| formula | space group | case | functional | remark | result | lab value |
|---|---|---|---|---|---|---|
| InSb7 | Im-3m | - | PET-OMAD-S (machine-learned potential) | - | G_VRH 14.68 GPa; modulus of elasticity (Hill average) 40.91 GPa; Γ-point frequency of the computational cell's topmost phonon branch 102.9 cm⁻¹; isotropic Poisson ratio (VRH) 0.393; polycrystalline longitudinal elastic wave velocity vl 3.284 km/s; aggregate shear-wave velocity VS 1.377 km/s | - |
| GeSiO4 | Cmmm | Sb substituting for Si, 1 in 4 | DFT-LDA | doubtful: it includes the strain energy of another functional's geometry | substitution energy E_sub 6.39 eV | - |
| CsCl-type IrGa | Pm-3m | - | DFT-LDA | - | formation energy -0.42 eV per atom | formation enthalpy = -86.6 kJ/mol (give or take 0.019, by direct synthesis calorimetry) |
| TiV3Al2C2 | P3m1 | - | r²SCAN+SOC | - | density of states N(E) averaged over approximately EF ± 0.4 eV 0.487 states/eV per atom | - |
| wurtzite HgTe | No. 186 | (10-10) surface, 4.0 Å thin film | DFT (PBEsol) | - | average nearest-neighbour interatomic distance 2.753 Å; distance between the top and bottom atomic planes of the slab 2.087 Å; separation of the closest pair of atoms 2.753 Å | - |
| VSiC2 | R3m | (11-20) surface, 6.2 Å film | DFT (PBEsol) | - | electron work function 4.57 eV | - |
| IrO2 | No. 136 | (001) surface, 4.7 Å thin film | DFT (PBEsol) | - | electron work function 4.81 eV | - |
| ScAlN2 | C2/m | - | DFT (PBEsol) | - | formation energy -1.60 eV per atom | - |
| BCo | No. 62 | - | SevenNet-0 (machine-learned potential) | - | formation energy -0.44 eV per atom | - |
| ZrSnS2Se2 | P2/m | sheet, 1 layer | PBE+D3(BJ) | doubtful | electron work function 6.15 eV | - |
| AlInS3 | No. 161 | H_i[0], 30-atom supercell, referenced to the pure elements | r2SCAN meta-GGA | - | ΔEf 1.75 eV | - |
| ordered Hg0.5Zn0.5Te | No. 160 | (11-20) surface, 4.4 Å thin film | RPBE | - | E_vac − E_VBM 5.24 eV | - |
| AlNi | No. 166 | (11-20) surface, 4.1 Å thin film | DFT-LDA | - | electron work function 4.38 eV | AlNi (CsCl structure (B2), Pm-3m): work function = 4.81 eV ((110) face, photoemission low-energy cutoff) |
| InLi2O4Sc | No. 119 | - | rev-vdW-DF2 | - | calculated largest eigenvalue gap in the neighborhood of the Fermi level 3.046 eV; calculated energy gap between occupied and unoccupied states 3.046 eV | - |
| HfZrH4 | C2/m | (010) surface, 5.3 Å film | PET-OMat-S (machine-learned potential) | - | specific surface energy 1.54 J m-2 | - |
| AlCo3Fe2 | No. 123 | - | DFT (PBE) | - | lowest optical phonon frequency at Γ (imaginary shown as negative) 145.0 cm⁻¹ | - |
| wurtzite GaP | P63mc | (11-20) surface, 7.7 Å film | HSE06@PBE | - | electron affinity χ 3.54 eV | GaP (cubic, F-43m): electron affinity = 4 eV |
| ScSi2NbTe8 | Cm | neutral Si vacancy (next to 1 Nb and 3 Te), 36-atom cell | HSE06 hybrid DFT | doubtful: the step to a band edge, which was taken from another method's bands, may not hold here | calculated energy gap between occupied and unoccupied states 0.000 eV | - |
| CaNiP2Zn | No. 119 | (100) surface, 3.9 Å thin film | PBE+rVV10L | - | electron work function 4.40 eV | - |
| CdPbSeTe | No. 160 | V_Te[0], 28-atom supercell, referenced to the pure elements | r2SCAN meta-GGA | - | ΔEf 1.88 eV | - |
| Ni | - | slab model of the (0001) surface, approximately 10 Å thick, with Au on the outermost Ni sites | DFT (PBEsol) | - | density of states N(E) averaged over approximately EF ± 0.2 eV 1.316 states/eV per atom; spin polarisation in the vicinity of the Fermi level -74.87 %; largest local spin magnetic moment μ_spin 0.666 μB | - |
| B4 OZn | - | (10-10) surface, 5.6 Å thin film | PW91 | - | specific surface energy 1.00 J m-2 | - |
| Ba2O6SbV | No. 6 | - | DFT (PBEsol) | - | density of states N(E) averaged over approximately EF ± 0.4 eV 0.158 states/eV per atom; spin polarisation in the vicinity of the Fermi level 56.99 %; largest local spin magnetic moment μ_spin 0.379 μB | - |
| Ag5CuSn2 | No. 6 | Au_Ag (site 1 of 5), substituted fraction x = 1/20 | DFT (PBEsol) | - | substitution energy E_sub -0.15 eV | - |